Crystal, Space group, Case, Functional, Remark, Result, experimental value
AgCl2Na, P4/mmm, (110) plane strained biaxially by +0.8%, DFT (PBEsol), -, average volume per atom 21 Å3/atom, -
CdS3Si, -, 2D form, r2SCAN meta-GGA, -, N(EF) 0.315 states/eV per atom, -
TiTaNb4N6, P3m1, -, PET-OMat-S (machine-learned potential), -, average volume per atom 11 Å3/atom, -
hexagonal La2O3, P-3m1, +1.5% biaxial strain in the (10-10) plane, DFT (PBEsol), without LO-TO splitting, highest optical phonon frequency at Γ 435 cm^-1, "unstrained La2O3 (P-3m1): highest zone-centre phonon 408 cm⁻¹ (single crystal, Raman spectroscopy)"
P2Zn3, Pn-3m, -, AM05, -, mean density of states in a window of roughly ±0.2 eV centred on EF 0.122 states/eV per atom, -
MoSi4Ti2V, Pmm2, (010) plane strained biaxially by +3%, PET-OMAD-S (machine-learned potential), -, average volume per atom 15 Å3/atom, -
1T-SnSe2, P-3m1, -, GW (G0W0 from PBE), -, computed energy gap 0.7 eV, band gap 1.02 eV
BrCaMnSb, Pmm2, -, DFT (PBEsol), not the ground state, mean Fermi velocity ⟨vF⟩ 2.145 10⁵ m/s; maximum spin magnetic moment on a single atom 4.276 Bohr magnetons, -
Al6Ga2NP7, Cm, under +4.5% shear between [001] and [010], HSE06@PBE, -, computed lowest direct band-gap energy E_dir 1.312 eV, -
C2SiV, P6_3mc, -, PET-OMat-S (machine-learned potential), -, K0 194 GPa, -
tausonite (O3SrTi), -, -, r2SCAN meta-GGA, -, average volume per atom 12 Å3/atom, volume 11.91 Å³/atom (diffraction)
GeTa, F-43m, -, PW91, -, mean density of states in a window of roughly ±0.2 eV centred on EF 0.863 states/eV per atom; mean Fermi velocity ⟨vF⟩ 3.631 10⁵ m/s; elastic tensor component C11 102.3 GPa; elastic tensor component C12 91.17 GPa; elastic tensor component C44 -14.91 GPa, -
defect stannite In2Se4Zn, -, -, DFT (PBEsol), doubtful: it includes the strain energy of another functional's geometry, formation energy per atom -0.5 eV/atom, -
CuO2Ti, R-3m, (0001) plane strained biaxially by +1.5%, DFT (PBEsol), -, average volume per atom 11 Å3/atom, -
ordered Sc0.5Ga0.5N, Fd-3m, -, DFT (PBEsol), -, average volume per atom 10 Å3/atom, -
CoFeNi2, F-43m, -, r2SCAN meta-GGA, -, mean density of states in a window of roughly ±0.2 eV centred on EF 0.957 states/eV per atom; mean Fermi velocity ⟨vF⟩ 2.854 10⁵ m/s; spin polarisation near the Fermi level -72.59 %; maximum spin magnetic moment on a single atom 2.926 Bohr magnetons, -
ordered Zr0.25Hf0.75O2, C222, -, SevenNet-l3i5+D3(BJ) (machine-learned potential), -, average volume per atom 14 Å3/atom, -
NaLiTa2O6, R3, +1.5% uniaxial strain along [0001], DFT (PBE), -, computed energy gap 3.4 eV, -
Pt3Se5Te, P3m1, -, DFT (PBE), doubtful: it includes the strain energy of another functional's geometry, formation energy per atom -0.3 eV/atom, -
CdNiPCl, I-4m2, -, MACE-MPA-0 (machine-learned potential), -, formation energy per atom -0.1 eV/atom, -
ordered In0.125Ga0.875P, P3m1, -, DFT-LDA, -, harmonic average of the effective mass of holes over crystal directions 0.337 m_e, -
Cd3SSeTe, P3m1, (0001) plane strained biaxially by -1.5%, PBEsol0, -, computed energy gap 1.1 eV, -
Ge2NiRu, Pmc2_1, -, DFT-LDA, doubtful, mean density of states in a window of roughly ±0.2 eV centred on EF 0.203 states/eV per atom, -
Zn4Se3Te, Cm, -, DFT-LDA, -, average volume per atom 23 Å3/atom, -